Calculated properties

With DFT-PBE, we obtain for FeCoCuPb (space group F-43m) a volume of 15 Å³ per atom.

With DFT-PBE, we obtain for Ga₂Ru (space group P4/mmm) a volume of 17 Å³ per atom.

Measurements on CuInO2 (R-3m) find a volume of 13.60 Å³/atom (diffraction). Calculations on copper indium oxide (space group P4mm) with DFT-PBEsol (remark: doubtful) yield a volume of 12 Å³ per atom.

With DFT-r2SCAN, we obtain for ordered Hf₀.₅Zr₀.₅ (space group P-6m2) a volume of 23 Å³ per atom.

With rigid-ion Morse (force field), we obtain for ordered Sn₀.₂₅Ge₀.₂₅Si₀.₅O₂ (space group P3) (at 8 GPa) a volume of 17 Å³ per atom.

Experiment gives unstrained RuO2 (P42/mnm) a volume of 10.45 Å³/atom (diffraction). Calculations on rutile-type ruthenium dioxide (+1.2% biaxial strain in the (001) plane) with MACE-MPA-0 (machine-learned potential) yield a volume of 11 Å³ per atom.

Calculations on ordered LuTa₀.₅Nb₀.₅O₄ (space group P2) with DFT-PBEsol yield a volume of 12 Å³ per atom.

As measured, unstrained InAs (F-43m) has a volume of 27.79 Å³/atom (diffraction). Calculations on zinc-blende indium arsenide (space group F-43m) (-2% uniaxial strain along [001]) with PBE+D3 yield a volume of 29 Å³ per atom.

With PBE+D3, we obtain for Cs₄SnPI₃ (space group P-6m2) (+0.5% uniaxial strain along [0001]) a volume of 59 Å³ per atom.

With PET-OMat-S (machine-learned potential), we obtain for CrSeO₆ (space group P4mm) a volume of 15 Å³ per atom.

With DFT-PBEsol, we obtain for Gd₂AuSn₄ (space group P-4m2) (-2.4% uniaxial strain along [100]) a volume of 25 Å³ per atom.

With DFT-PBE, we obtain for RuNiGe2 (space group P21) (-3% biaxial strain in the (010) plane) a volume of 14 Å³ per atom.

With DFT (LDA), we obtain for AlBNAs (space group P-6m2) a volume of 16 Å³ per atom.

Experiment gives PbS (Fm-3m) at ambient pressure a volume of 25.86 Å³/atom (120 K, diffraction). Calculations on galena (lead sulfide) (at 6 GPa) with DFT-PBE yield a volume of 25 Å³ per atom.

Calculations on B2 MnAu (space group Pm-3m) with DFT-PBE yield a volume of 16 Å³ per atom.

Calculations on ordered CoGe₀.₂₅Si₀.₇₅ (space group R3) (-1.2% biaxial strain in the (10-10) plane) with DFT-PBEsol yield a volume of 11 Å³ per atom.

With PBE+D3(BJ), we obtain for HfV4S5Se5 (space group P3m1) a volume of 19 Å³ per atom.

Calculations on BiSb₃Se₂Te₄ (space group Cm) (-1.6% biaxial strain in the (001) plane) with MACE-MPA-0 (machine-learned potential) yield a volume of 33 Å³ per atom.

With DFT-PBEsol, we obtain for GeSiO4 (space group C2) (+4.5% uniaxial strain along [001]) a volume of 17 Å³ per atom.

Calculations on Ca₂In₃As₃ (space group P4mm) (-1% uniaxial strain along [110]) with SevenNet-l3i5 (machine-learned potential) yield a volume of 26 Å³ per atom.

With rigid-ion Morse (force field), we obtain for ordered ZnSn₀.₅Ge₀.₅O₃ (space group R3) (-1.5% biaxial strain in the (10-10) plane) a volume of 10 Å³ per atom.

With PET-OMat-S (machine-learned potential), we obtain for V₈N₅ (space group Cmmm) a volume of 10 Å³ per atom.

Calculations on CuSnO₂ (space group P4mm) with PBE+D3(BJ) yield a volume of 15 Å³ per atom.

Calculations on Mg₂ZnO₃ (space group I4/mmm) (+1.6% uniaxial strain along [100]) with rigid-ion Morse (force field) yield a volume of 9 Å³ per atom.